DFT results

We ran revTPSS on Ti2LaNaO6 (space group P4/mmm) (-0.8% [110] uniaxial strain) and found that its calculated minimum vertical band gap is 2.262 eV.
In experiments on AlLiSe2 (Pna21), the band gap is 3.6 eV (powder, optical band gap). We ran r2SCAN on AlLiSe2 (space group R3m) and found that its calculated minimum vertical band gap is 1.340 eV.